Calculated properties

HfNbO₆Sr₂ in P4/mmm, No. 123 was studied in PBEsol, where its density of states N(E) averaged over approximately EF ± 0.2 eV equals 0.225 states/eV per atom. Within PBE, Mg2Cu5 in I4/mmm (-1.5% biaxial strain in the (001) plane) is found to have a density of states N(E) averaged over approximately EF ± 0.2 eV of 0.318 states/eV per atom and a mean in-plane stress (negative in compression) of -1.146 GPa. Within PBE, AlAsNiPt in Pmn2₁, No. 31 (+1.5% biaxial (001) strain at constant perpendicular cell length) is found to have a density of states N(E) averaged over approximately EF ± 0.2 eV of 0.334 states/eV per atom, a ΔE vs. the undeformed cell of 6.412 meV per atom and a mean in-plane stress (negative in compression) of 4.362 GPa. Within PBEsol, FeB-type LaSi is found to have a density of states N(E) averaged over approximately EF ± 0.2 eV of 0.889 states/eV per atom. Within PBEsol, A15 AuNb₃ is found to have a density of states N(E) averaged over approximately EF ± 0.2 eV of 1.403 states/eV per atom. BaFe₂P₂ in I4/mmm, No. 139 was studied in PW91, where its density of states N(E) averaged over approximately EF ± 0.2 eV equals 0.502 states/eV per atom. Within LDA, AgCrSeTe in R3m (at 2 GPa) is found to have a density of states N(E) averaged over approximately EF ± 0.2 eV of 0.428 states/eV per atom, an average band velocity magnitude at EF of 3.567 10⁵ m/s, a spin polarization around the Fermi energy of 98.57 % and a largest on-site spin moment of 2.812 Bohr magnetons. A sheet of Hf2TiSe3Te3 was studied in PBE, where its density of states N(E) averaged over approximately EF ± 0.2 eV equals 0.246 states/eV per atom. O₄TiV in I-4m2, No. 119 was studied in r2SCAN, where its density of states N(E) averaged over approximately EF ± 0.2 eV equals 0.546 states/eV per atom, its spin polarization around the Fermi energy equals 99.99 % and its largest on-site spin moment equals 1.056 Bohr magnetons. Within PBE, MoN₂W in P-3m1, No. 164 (biaxial ε∥ = +3.6%, (0001) plane) is found to have a density of states N(E) averaged over approximately EF ± 0.2 eV of 0.451 states/eV per atom and an average band velocity magnitude at EF of 6.918 10⁵ m/s. Within AM05, cubic CZr is found to have a density of states N(E) averaged over approximately EF ± 0.2 eV of 0.154 states/eV per atom, an average band velocity magnitude at EF of 5.637 10⁵ m/s, a Voigt–Reuss–Hill shear modulus of 173.1 GPa, a VRH-averaged elastic modulus E of 417.4 GPa, a C11 of 504.6 GPa and a C12 of 102.7 GPa. Measurements on CZr (Fm-3m) find a shear modulus of 172 GPa (single crystal, 298 K, carbon-deficient, C/Zr 0.94-0.89), a Young's modulus of 407 GPa (cubic, polycrystal, 293 K), a C11 of 470 GPa (roughly, at room temperature, from phonon dispersion curves) and a C12 of 98.7 GPa (cubic, single crystal, 298 K). Within PBEsol, MoO₂PbS in P4/mmm, No. 123 is found to have a density of states N(E) averaged over approximately EF ± 0.2 eV of 0.543 states/eV per atom. Ru2Cl3I3 in Amm2 was studied in PBE, where its density of states N(E) averaged over approximately EF ± 0.2 eV equals 0.695 states/eV per atom. Within PBEsol, Ge₆NbTa₂ in C222, No. 21 is found to have a density of states N(E) averaged over approximately EF ± 0.2 eV of 0.399 states/eV per atom. Pb2CoZnSe4 in P4/mmm was studied in PBEsol, where its density of states N(E) averaged over approximately EF ± 0.2 eV equals 0.590 states/eV per atom and its spin polarization around the Fermi energy equals -71.57 %. Within revTPSS, Ge₃MoSi₃W₂ in I4mm, No. 107 (biaxial ε∥ = +1%, (001) plane) (remark: doubtful: the average over energy may be far from the value at the Fermi level itself, and can even change the other way) is found to have a density of states N(E) averaged over approximately EF ± 0.2 eV of 0.140 states/eV per atom. Within WC, NiRuSi₄ in R-3m, No. 166 is found to have a density of states N(E) averaged over approximately EF ± 0.2 eV of 0.347 states/eV per atom. CaCu5-type SrCu5 in P6/mmm (-3% biaxial strain in the (0001) plane, other dimensions held) was studied in LDA (VWN), where its density of states N(E) averaged over approximately EF ± 0.2 eV equals 0.483 states/eV per atom. Within rev-vdW-DF2, GeScGaTe4 in R3m (on the lattice of GeScSbTe4) is found to have a density of states N(E) averaged over approximately EF ± 0.2 eV of 0.460 states/eV per atom. Within PBE, an atomically thin sheet of ReSSe is found to have a density of states N(E) averaged over approximately EF ± 0.2 eV of 0.270 states/eV per atom. ReS₂Se₂W in P-6m2, No. 187 was studied in LDA, where its density of states N(E) averaged over approximately EF ± 0.2 eV equals 0.372 states/eV per atom. cubic CoLaO₃ (at p = 3 GPa) was studied in PBE, where its density of states N(E) averaged over approximately EF ± 0.2 eV equals 0.758 states/eV per atom, its spin polarization around the Fermi energy equals -76.92 % and its largest on-site spin moment equals 1.159 Bohr magnetons. Within MS2, B₄ScTa in Pmmm, No. 47 is found to have a density of states N(E) averaged over approximately EF ± 0.2 eV of 0.112 states/eV per atom. GaInPSb in Cm, No. 8 was studied in LDA (remark: doubtful), where its density of states N(E) averaged over approximately EF ± 0.2 eV equals 0.077 states/eV per atom. As₂MoNb in Pmm2, No. 25 (biaxial ε∥ = +1%, (010) plane) was studied in PBEsol, where its density of states N(E) averaged over approximately EF ± 0.2 eV equals 0.438 states/eV per atom, its average band velocity magnitude at EF equals 3.798 10⁵ m/s, its ΔE vs. the undeformed cell equals 2.399 meV per atom and its mean in-plane stress (negative in compression) equals 2.400 GPa. Within PBE, In₃SbSeTe₅ in Cm, No. 8 (remark: doubtful) is found to have a density of states N(E) averaged over approximately EF ± 0.2 eV of 0.204 states/eV per atom. Ca₂HfNbO₆ in P4/mmm, No. 123 (lattice fixed to that of Sr₂HfNbO₆) was studied in PBE, where its density of states N(E) averaged over approximately EF ± 0.2 eV equals 0.252 states/eV per atom. Within PBE, AgS₂Ti in R3m, No. 160 is found to have a density of states N(E) averaged over approximately EF ± 0.2 eV of 0.564 states/eV per atom and an average band velocity magnitude at EF of 3.387 10⁵ m/s. 1T-PtSe₂ in P-3m1, No. 164 (at p = 0.5 GPa) was studied in LDA, where its density of states N(E) averaged over approximately EF ± 0.2 eV equals 0.255 states/eV per atom. HfN₃TiZr in P3m1, No. 156 was studied in PBE+D3(BJ), where its density of states N(E) averaged over approximately EF ± 0.2 eV equals 0.342 states/eV per atom. Within r²SCAN+rVV10, CdGa₂Sb₂ in Cmmm, No. 65 (lattice fixed to that of CdGa₂Bi₂) is found to have a density of states N(E) averaged over approximately EF ± 0.2 eV of 0.466 states/eV per atom. Within WC, B₄HfTi in P6/mmm, No. 191 is found to have a density of states N(E) averaged over approximately EF ± 0.2 eV of 0.124 states/eV per atom.